Task: estimate the AMSET (on r2SCAN's bands) result for wurtzite-derived Zn3MoN4 (wavelength: 355, thickness: 2000, diameter: 50, bias: 3, gap: HSE06, bands: semilocal, shift: -0.79) (remark: with an input set by hand).
Answer: electron mobility in the photodiode 18.9 cm2/V·s

Q: What does r2SCAN+rVV10 give for BiCuTe2 in P3m1 (temperature: 300)?
A: The phonon thermal conductivity κph in the direction where it is highest, from the Boltzmann equation with r2SCAN at 300 K is 1.58 W/mK, the isotopically pure average lattice thermal conductivity at 300 K (r2SCAN, BTE) is 1.43 W/mK, the Γ_4ph/Γ_total of heat-carrying phonons at 300 K (r2SCAN, BTE) is 14.1 %, the cutoff MFP giving half of the total lattice thermal conductivity at 300 K by the BTE with the r2SCAN meta-GGA is 37.6 nm, the lattice thermal conductivity along the a axis at 300 K from the Boltzmann transport equation with r2SCAN is 1.58 W/mK and the BTE-calculated b-direction phonon thermal conductivity κph at 300 K in r2SCAN is 1.58 W/mK.

Task: estimate the r2SCAN result for Zn2AlO2N in Pca21.
Answer: shear modulus 67 GPa and E-modulus 177 GPa

Q: What does HSE06 give for SrGeSe2 in Pmc2_1?
A: The calculated direct band gap is 1.23 eV.

Q: What does r2SCAN+U give for NiV2Te2O10 in P-1?
A: The calculated bandgap energy is 2.16 eV.

Task: estimate the Boltzmann equation in r2SCAN+D4 result for GeSeS in P21/c.
Answer: r2SCAN BTE coherent share of κ_lat at 300 K 3.00 %, Tr(κL)/3 at 300 K from DFT (r2SCAN) and the Boltzmann transport equation 2.37 W/mK, mean phonon Γ/ω (r2SCAN+vdW, 300 K) 1.1 %, smallest principal value of the lattice thermal conductivity tensor at 300 K from the Boltzmann transport equation with r²SCAN 0.93 W/mK and r2SCAN+rVV10 anisotropy ratio (max/min) of the lattice thermal conductivity at 300 K 4.23

Q: What does r2SCAN give for a (210)-oriented surface of CaMg3Zn in P2_1/m?
A: The γ_surf is 0.74 J/m2.

Task: estimate the a photodiode's simulation (drift-diffusion, with HSE06's gap and carriers and r2SCAN+rVV10's spectrum) result for ZnIn2Te4 in P2/m.
Answer: bandwidth (BW) as a photodiode 3.31 GHz, product of 3 dB bandwidth and QE 0.91 GHz, saturation photocurrent per unit area 711.8 A/cm² and quantum efficiency under 980 nm illumination 27 %

Q: What does r2SCAN with independent particles and HSE06's gap give for Cu4HfTe4 in I-42m (gap: HSE06, wavelength: 800, thickness: 500)?
A: The polarization anisotropy of the absorption onset is 0.22 eV, the optical absorption coefficient α at 800 nm is 0.00 per μm, the theoretical maximum solar cell efficiency for a film 500 nm thick is 14.4 % and the ion-clamped dielectric constant within the independent-particle approximation (IPA) is 9.26.

Q: What does HSE06 give for GeMoO4 in I41md (remark: the magnetic order is undecided)?
A: The largest site-resolved magnetic moment is 1.08 Bohr magnetons, the spontaneous magnetization is 0.38 T and the magnetic energy difference ΔE = E_other − EFM (lowest-energy other order) is 1 meV per magnetic atom.

Task: estimate the Boltzmann equation in r2SCAN+rVV10 result for LaGaTe2 in Cmcm (temperature: 300) (remark: without scattering by electrons; metallic, and in good metals electrons carry most of the heat; the lattice part leaves out scattering by electrons, so may be too high).
Answer: mean phonon thermal conductivity κph at 300 K calculated using r2SCAN with van der Waals corrections 4.07 W/mK, smallest principal value of the lattice thermal conductivity tensor at 300 K from the Boltzmann transport equation with r²SCAN 1.99 W/mK and ratio of κL in the most conductive direction to that in the least conductive at 300 K (Boltzmann transport, r²SCAN) 3.06

Q: What does r2SCAN+rVV10 give for a (01-11)-oriented surface of Fe5Sn in P-3m1?
A: The γ_surf is 2.14 J/m2.

Task: estimate the Boltzmann equation in r2SCAN result for MnScGaS4 in Pnma (remark: without scattering by spins).
Answer: ratio of κL in the most conductive direction to that in the least conductive at 300 K (Boltzmann transport, r²SCAN) 1.54, smallest principal value of the lattice thermal conductivity tensor at 300 K from the Boltzmann transport equation with r²SCAN 2.40 W/mK and average κL (r2SCAN, 300 K) 3.18 W/mK

Q: What does r2SCAN+rVV10 give for a (110)-oriented surface of PdAg2S in Cmcm?
A: The γ_surf is 0.84 J/m2.

Q: What does r2SCAN give for a (103)-oriented surface of TiV2C2 in Immm?
A: The work function φ is 4.16 eV.

Q: What does r2SCAN give for Nb7B4C4 in Immm?
A: The r2SCAN electron-phonon resistivity at 300 K in the lowest-resistivity direction, including any SOC correction is 20.68 μΩ cm.

Task: estimate the an optimally tuned hybrid (PBE-based) result for orthorhombic SiAs2 in Pbam.
Answer: tuned short-range Fock exchange fraction α 27.0 % and spread of the WF selected for tuning 4.17 Å²

Q: What does HSEsol give for BaS2 in C2/c?
A: The mean atomic volume is 28.6 Å³/atom.
Experimentally, it has a volume of 29.04 Å³/atom (diffraction).

Q: What does r2SCAN give for Zn2PI in I-42d?
A: The ΔHf is -0.45 eV/atom.

Task: estimate the Boltzmann transport at a constant relaxation time (r2SCAN's bands fitted to HSE06's, with spin-orbit coupling) result for Bi2Sb2Te3Se3 in R3m (temperature: 600, bands: hse06).
Answer: undoped Seebeck coefficient at 600 K 139 μV/K

Q: What does r2SCAN give for ordered Sc0.25Ga0.75N in Cm?
A: The electronic dielectric constant is 5.77, the lowest zone-centre optical mode frequency is 140 1/cm, the highest zone-centre phonon wavenumber with the longitudinal-optical (LO) correction is 739 1/cm and the mean polar phonon frequency is 518 1/cm.

Task: estimate the r2SCAN result for TiGa2 in I4_1/amd.
Answer: ΔHf -0.48 eV/atom

Q: What does HSE06 give for BaNb2O6 in Pbam (remark: without LO-TO splitting)?
A: The top zone-centre optical mode is 860 1/cm.

Task: estimate the HSE06 result for Ho3VO6 in R-3 (remark: 4f levels left out).
Answer: calculated direct band gap 3.06 eV